Computed values

At the DFT-PBE level, Sr3CuFe2O6 (space group #123) (+1.5% uniaxial strain along [100]) shows a net magnetic moment μ of 0.56 μB/atom.
According to DFT (LDA), Sr2TiMnO6 (space group #225) (remark: not the ground state) has a net magnetic moment μ of 0.30 μB/atom.
According to DFT (LDA), FeWS3Se (space group #156) (at 1 GPa) has a net magnetic moment μ of 0.27 μB/atom.
According to DFT-PBE, La2TiFeO6 (space group P4/mmm) has a net magnetic moment μ of 0.32 μB/atom.
According to DFT-PBE, FeCo6Pt7 (space group #123) (at 2.5 GPa) has a net magnetic moment μ of 1.22 μB/atom.
According to rVV10, Fe2CoNi (space group #225) (at 12 GPa) has a net magnetic moment μ of 1.89 μB/atom.
According to DFT-r2SCAN, GdYO3 (space group P3m1) (on the lattice of LaYO3) has a net magnetic moment μ of 1.40 μB/atom.
At the r²SCAN+rVV10 level, NiVAsO6 (space group #9) shows a net magnetic moment μ of 0.22 μB/atom.
According to PBE+U, Pb2FeNbO6 (space group #123) (+1.5% biaxial strain in the (100) plane, other dimensions held) has a net magnetic moment μ of 0.50 μB/atom.
At the DFT-HSE06 level, CuVAsO6 (space group #9) shows a net magnetic moment μ of 0.11 μB/atom.
According to DFT-PBEsol, LiMnAs (space group #129) (+2% uniaxial strain along [110], other dimensions held) has a net magnetic moment μ of 0.52 μB/atom.
According to DFT (LDA), MnCo2Ni (space group #25) has a net magnetic moment μ of 1.19 μB/atom.
At the PBE+U level, laihunite (Fe3Si2O8) shows a net magnetic moment μ of 0.00 μB/atom.
Measurements on Sr2MnReO6 (double perovskite, P21/c) find a saturation moment per atom of 0.28 μB (4.2 K, at 5 T). At the PBE+U level, Sr2MnReO6 (space group #225) shows a net magnetic moment μ of 0.40 μB/atom.
According to PBE+U, Co11CuO16 (space group #10) has a net magnetic moment μ of 0.07 μB/atom.
At the DFT-r2SCAN level, AuCoAsO4 (space group #14) shows a net magnetic moment μ of 0.00 μB/atom.
According to DFT (LDA), VPd3 (space group #69) has a net magnetic moment μ of 0.00 μB/atom.
According to PW91, TiCoNiAl (space group P4mm) has a net magnetic moment μ of 0.19 μB/atom.
At the DFT-r2SCAN level, Gd2MnCoPb2 (space group #115) shows a net magnetic moment μ of 3.34 μB/atom.
At the DFT-PBE level, a two-dimensional crystal of copper(II) chloride (CuCl2) (+3% uniaxial strain in its plane, at right angles to a shortest lattice vector, other dimensions held) (remark: doubtful) shows a net magnetic moment μ of 0.04 μB/atom.
At the DFT-r2SCAN level, HfTi2TaO8 (space group #44) (on the lattice of HfTi2VO8) shows a net magnetic moment μ of 0.08 μB/atom.
According to DFT-PBEsol, IrRhCo2 (space group #8) (+1% uniaxial strain along [010]) has a net magnetic moment μ of 0.63 μB/atom.
At the RPBE level, LaFePtSn2 (space group #119) shows a net magnetic moment μ of 0.54 μB/atom.
According to DFT-PBEsol, Mn3Co6Ga2Sn (space group P-3m1) (-2.4% uniaxial strain along [0001]) has a net magnetic moment μ of 1.10 μB/atom.
At the DFT-PBEsol level, Co5AgNi4 (space group #156) shows a net magnetic moment μ of 1.09 μB/atom.
At the revPBE level, BaFe2HfO6 (space group #123) (remark: doubtful) shows a net magnetic moment μ of 0.55 μB/atom.
At the PW91 level, VFeC (space group #156) (+1.6% uniaxial strain along [0001], other dimensions held) shows a net magnetic moment μ of 0.43 μB/atom.
At the optB88-vdW level, Fe6PtAg (space group #123) shows a net magnetic moment μ of 1.96 μB/atom.
As measured, unstrained NiFe (alloy, Fm-3m) has a saturation moment per atom of 1.64 μB (magnetic induction). According to vdW-DF-cx, NiFe (space group #10) (+2.25% shear strain between [100] and [010]) has a net magnetic moment μ of 1.62 μB/atom.
At the DFT-r2SCAN level, CaCuMnF6 (space group #163) shows a net magnetic moment μ of 0.44 μB/atom.
At the DFT-PBEsol level, CrPd3Co2O6 (space group #12) (+1.5% biaxial strain in the (001) plane) shows a net magnetic moment μ of 0.25 μB/atom.
According to PBE+D3(BJ), Hf3VS8 (space group #10) (-1% uniaxial strain along [010]) has a net magnetic moment μ of 0.08 μB/atom.